crystal  symmetry  system  theory  remark  highest optical phonon frequency at Γ [cm^-1]  experiment
Au2Nb2Sr  I4/mmm  -  HSE06  without LO-TO splitting  174  -
ZrBaN2  P4/nmm  at p = 4 GPa  r²SCAN  without LO-TO splitting  733  -
SnCd2SiAs4  I-42m  under uniaxial strain of +2.4% in the [100] direction  MACE-MPA-0 (machine-learned potential)  without LO-TO splitting  324  -
TlCdF6  P-1  -  rVV10  doubtful: it relaxed to a cell whose proportions differ from the given one's by over 8%; without LO-TO splitting  425  -
AlGa4YN6  P3m1  -  PET-OMAD-S (machine-learned potential)  without LO-TO splitting  746  -
Ba3In2As3P  C2  at 2 GPa  PET-OMat-S (machine-learned potential)  without LO-TO splitting  294  -
Ca3GeO5  P-43m  -  r²SCAN  without LO-TO splitting  789  -
Y5B  R-3m  -  HSE06  without LO-TO splitting  445  -
Ga2AlGe  P4/mmm  -  PBEsol  without LO-TO splitting  214  -
ZnCd2SeTe2  C222  -  r²SCAN  without LO-TO splitting  188  -
rock salt indium nitride  -  -  optB88-vdW  without LO-TO splitting  256  InN (F-43m): highest zone-centre phonon 457 cm⁻¹ (film, Raman scattering)
indium tantalate (InTaO4)  Cmmm  [010], [100] shear strain component = +3%  PBEsol  without LO-TO splitting  791  unstrained InTaO4 (P2/c): highest zone-centre phonon 829 cm⁻¹ (powder, Raman scattering)
ZnAu2SiS4  Pmn21  -3.6% isotropic strain within the (001) plane  PBEsol  without LO-TO splitting  526  -
Au6PdAl  I4/mmm  -  PET-OMat-S (machine-learned potential)  without LO-TO splitting  194  -
CuZrHf2  P4/mmm  -  SevenNet-0 (machine-learned potential)  without LO-TO splitting  137  -
Cu5Ni  P2/m  -  PET-OMat-S (machine-learned potential)  without LO-TO splitting  259  -